Calculated properties

LDA run on rock-salt GaTe (Fm-3m), -1% uniaxial strain along [111] (remark: without LO-TO splitting) finished: highest optical phonon frequency at Γ = 96 cm⁻¹; vs experiment: unstrained GaTe (C2/m): highest zone-centre phonon = 284 cm⁻¹ (Raman scattering)
PET-OMat-S+D3(BJ) (machine-learned potential) run on GaCl2I (C2/m, #12) (remark: without LO-TO splitting) finished: highest optical phonon frequency at Γ = 396 cm⁻¹